| Crystal | Symmetry | System | Method | Remark | Result | experimental value |
|---|---|---|---|---|---|---|
| BaBi2S4 | Pnma | - | DFT-HSE06 | - | formation energy per atom -1.0 eV atom⁻¹ | - |
| hexagonal Ta4CN3 | P6_3/mmc | - | DFT-r2SCAN | - | volume per atom 11 Å³/atom | - |
| orthorhombic HfTi2N2 | Immm | (011) facet | DFT-r2SCAN | - | work function Φ 3.7 eV | - |
| hexagonal LaAlSi | P-6m2 | - | DFT-r2SCAN | - | calculated VBM–CBM gap 0.0 eV | - |
| rhombohedral Tl2Ba3O4 | R-3m | - | DFT-r2SCAN | - | magnetization M 0.0 Bohr magnetons per atom | - |
| hexagonal Nb3C2As | P6_3/mmc | (10-10) facet | DFT-r2SCAN | on (10−10), O next to Nb, H to As | r2SCAN final-state (FS) energy of H2O split into neighbouring adsorbates -1.34 eV | - |
| monoclinic TlSbO4 | P2/c | (010) facet | DFT-r2SCAN | - | surface energy 0.6 J m⁻² | - |
| scheelite-type BaWO4 | - | - | DFT-r2SCAN | - | volumetric mass density 6.33 g cm⁻³; formation energy with respect to competing phases -91 meV/atom; cohesive energy per atom 6.44 eV atom⁻¹ | density 6.4 g/cm³ (tetragonal) |
| monoclinic AuSb16F47 | Cm | - | optB86b-vdW | - | magnetization M 0.0 Bohr magnetons per atom | - |
| orthorhombic MoGeSi | Pnma | - | DFT-r2SCAN | - | volumetric mass density 7.32 g cm⁻³; cohesive energy per atom 5.04 eV atom⁻¹; DOS at EF 0.099 per eV per atom | - |
| tetragonal Tl2In2SiS6 | I4/mcm | - | r²SCAN+rVV10 | - | volumetric mass density 5.01 g cm⁻³; cohesive energy per atom 3.71 eV atom⁻¹ | - |
| beta1-Cu3Al | Fm-3m | dilute Mg solute | DFT-r2SCAN | - | ΔH_sol(Mg on Al site) 0.05 eV; enthalpy of solution of Mg substituting for Al at the solubility limit 0.35 eV; change in supercell volume on replacing one aluminum atom with magnesium 3.2 Å³ | - |
| monoclinic HfZrO4 | P2_1/c | - | DFT-HSE06 | - | calculated minimum vertical gap between the valence and conduction bands 5.37 eV | - |
| InAlO3 | Pnma | - | DFT-HSE06 | - | formation energy per atom -2.4 eV atom⁻¹ | - |
| orthorhombic SrCa2Ga2Si2 | Immm | - | DFT-r2SCAN | - | magnetization M 0.0 Bohr magnetons per atom | - |
| triclinic Zn2Be8PoTe9 | P1 | - | r²SCAN+rVV10 | - | calculated minimum vertical gap between the valence and conduction bands 2.30 eV | - |
| monoclinic Ac2GaN3 | C2/c | - | r²SCAN+rVV10 | - | bulk modulus B0 126 GPa | - |
| Cs2PtHfTe4 | P2/m | - | DFT-r2SCAN | - | formation energy per atom -0.9 eV atom⁻¹ | - |
| cubic GaZr4Se4S4 | F-43m | - | DFT-r2SCAN | - | magnetization M 0.0 Bohr magnetons per atom | - |
| TaNCl2 | C2/m | - | a fit to the RPA's screening (on r²SCAN's bands) | - | reciprocal screening length 1.27 Å⁻¹ | - |
| β-Ag2MoO4 | - | - | DFT-HSE06 | - | calculated VBM–CBM gap 3.6 eV | optical gap 3.38 eV (the highest of five samples, the lowest being 3.30 eV, at an unstated temperature, by diffuse reflectance, on a powder) |
| monoclinic Sr2EuBiO6 | P2_1/c | - | DFT-r2SCAN | - | volumetric mass density 6.89 g cm⁻³; formation energy with respect to competing phases -35 meV/atom; cohesive energy per atom 4.97 eV atom⁻¹ | - |
| rhombohedral Sc4Hf3O12 | R3 | point defect Cu_i | r²SCAN, against HSE06's band edges | - | depth of the donor charge transition level from the CBM 1.22 eV; acceptor level above the VBM 4.79 eV; deepest defect level measured from the nearest band edge 2.29 eV | - |
| monoclinic LiVMoO6 | P2_1/m | (001) facet | r²SCAN+rVV10 | about 0.5 eV more on a face of like energy; the crystal distorts in a learned potential | VBM depth below vacuum (semi-local functional) 7.34 eV; EA (semi-local DFT) 4.36 eV | - |
| orthorhombic Ca2ScO3 | Immm | (001) facet | DFT-r2SCAN | - | surface energy 0.8 J m⁻² | - |
| NbMn2Co4Bi4 | P4/mmm | - | DFT-r2SCAN | - | largest atomic magnetic moment 4.06 μB; magnetization 0.60 T; abs((N_↑ − N_↓)/(N_↑ + N_↓)) at EF 25 %; E(lowest non-FM order) − E(FM) 16 meV per magnetic atom | - |
| LiYMg7Zn15N16 | P3m1 | - | r²SCANh | - | formation energy per atom -0.4 eV atom⁻¹ | - |
| hexagonal MoN2 | P-6m2 | - | DFT-r2SCAN | - | shear modulus G 218 GPa; elastic modulus (E) 541 GPa | - |
| In2S3 | Cmc21 | (010) surface | r²SCAN+rVV10 | - | VBM depth below vacuum (semi-local functional) 6.79 eV; EA (semi-local DFT) 5.06 eV | - |
| orthorhombic MgZnAl4As4Te2 | Pmn2_1 | - | DFT-r2SCAN | - | volumetric mass density 4.10 g cm⁻³; formation energy with respect to competing phases 62 meV/atom; cohesive energy per atom 3.42 eV atom⁻¹ | - |
| orthorhombic SrCaCu4 | Imm2 | (121) facet | DFT-r2SCAN | - | surface energy 0.8 J m⁻² | - |
| trigonal Sc2Sn2Ta2N3 | P-3m1 | - | DFT-r2SCAN | - | volume per atom 15 Å³/atom | - |